Simulation summary

PtSeTe (space group C2/m) was studied in rVV10, where its near-Fermi-level density of states (DOS, window half-width ≈ 0.4 eV) equals 0.371 states/eV per atom. Within DFT (PBEsol), Ca-site Hf (Hf_Ca) (14-fold site) in intermetallic SrCa8Mg4 (space group No. 12) (sublattice concentration 1/16) is found to have a near-Fermi-level density of states (DOS, window half-width ≈ 0.4 eV) of 1.128 states/eV per atom. When TiGe2 (Fddd) is measured, the volume is 15.97 Å³/atom (diffraction). Within DFT (PBEsol), TiGe2 (space group P21/m) is found to have a volume per atom of 16 A^3/atom. Zr2HfSiO8 (space group No. 82) was studied in hybrid DFT (HSE06), where its computed bandgap equals 5.8 eV. Within PET-OMat-S (machine-learned potential), intermetallic ScZrZn3 (space group No. 63) (remark: without LO-TO splitting) is found to have a highest Γ-point phonon frequency of 241 cm⁻¹. Within hybrid DFT (HSE06), intermetallic SrRhGa3 (space group No. 107) is found to have a near-Fermi-level density of states (DOS, window half-width ≈ 0.2 eV) of 0.444 states/eV per atom. MgCu2SiSe4 (space group I-42m) was studied in PET-OMat-S (machine-learned potential), where its B_0 equals 61 GPa. Within hybrid DFT (HSE06), the (100) facet of europium cobalt oxide EuCoO3 (space group No. 62) (thickness t = 10.6 Å) (remark: doubtful: it includes the strain energy of another functional's geometry) is found to have a surface formation energy of 1.2 J m-2. Within DFT (PBEsol), a neutral Se vacancy in Cd4MnSe4Te (space group I-4) (30-atom cell, from the pure elements) is found to have a formation energy of 2.8 eV. In the lab, bulk NbPtGe (Pnma) shows a band gap of 0 eV (metallic, no gap). The (001) facet of niobium platinum germanide NbPtGe (space group No. 62) (thickness t = 3.7 Å) was studied in hybrid DFT (HSE06), where its computed bandgap equals 0.0 eV. the Al2Ge2O7 (001) surface (space group No. 15) (thickness t = 4.6 Å) was studied in MACE-MPA-0 (machine-learned potential), where its surface formation energy equals 1.3 J m-2. Within DFT (PBEsol), the rubidium lithium aluminum fluoride Rb2LiAlF6 (space group No. 164) is found to have a CBM effective mass of 0.52 m_0. Within DFT (PBEsol), a neutral Hf vacancy (V_Hf) (site 2 of 3) in Hf3Nb4C2N5 (space group No. 8) (42-atom simulation cell, with respect to the elemental phases) is found to have a formation energy of 3.4 eV. Pb2SeO4F2 (space group No. 15) was studied in SevenNet-0 (machine-learned potential), where its wavenumber of the lowest-lying optical phonon at the Brillouin zone centre (negative if imaginary) equals 29.32 cm⁻¹. Within DFT (r2SCAN), a neutral Cu-on-Se antisite defect (Cu_Se) (site 2 of 2) in YScCu2O2Se2 (space group No. 99) (32-atom simulation cell, with respect to the elemental phases) is found to have a formation energy of 3.7 eV. Te-site P (P_Te) in CdZn2S2Te (space group No. 44) (sublattice concentration 1/5) was studied in DFT (LDA) (remark: doubtful: it includes the strain energy of another functional's geometry), where its substitutional energy equals 0.8 eV. Within hybrid DFT (HSE06), the intermetallic Fe4PtNi (110) surface (space group No. 47) (thickness t = 8.3 Å) (remark: doubtful: it includes the strain energy of another functional's geometry) is found to have a surface formation energy of 1.8 J m-2. Within mTASK, a neutral native I interstitial (I_i) in SrFeO6I (space group No. 149) (cell size N_atoms = 27) (remark: not the ground state) is found to have a computed max. energy gap near E_F of 1.427 eV and a computed energy separation between the highest filled and lowest empty states of 0.195 eV. A sheet of MoSeTe (space group Pnnm) (3 layers) was studied in DFT (r2SCAN), where its EA equals 3.9 eV. Within DFT (PBEsol), Co2NiPd2Pt5Cu6 (space group No. 1) is found to have a formation energy from the elements of 0.0 eV per atom. Al-site Cd (Cd_Al) (next to 4 Co and 4 Ni) in intermetallic CoNi3Al4 (space group No. 47) (sublattice concentration 1/16) was studied in hybrid DFT (HSE06), where its near-Fermi-level density of states (DOS, window half-width ≈ 0.4 eV) equals 0.326 states/eV per atom. Ta-site Mo (Mo_Ta) (site 1 of 2) in tantalum niobium vanadium oxide Ta2NbVO10 (space group No. 38) (sublattice concentration 1/4) was studied in OFR2, where its M_tot per cell equals 1 μ_B and its max. atomic spin moment m_s equals 0.322 μ_B. Within MS1, K2Ni4TeSe3 (space group No. 38) (remark: doubtful: it includes the strain energy of another functional's geometry) is found to have a formation energy from the elements of -0.5 eV per atom. Sc-site Y (Y_Sc) in intermetallic ScPdNi4 (space group No. 216) (sublattice concentration 1/4) was studied in DFT (PBEsol), where its near-Fermi-level density of states (DOS, window half-width ≈ 0.4 eV) equals 1.313 states/eV per atom.